Simulation summary

DFT (PBE) gives LaCrSb3 (lanthanum chromium triantimonide) [Pbcm] a volume per atom of 25.9 Å3/atom. DFT (PBE) predicts that W [Im-3m] has a volume per atom of 16.0 Å3/atom. In the lab, it shows a volume of 15.85 Å³/atom (298 K, diffraction).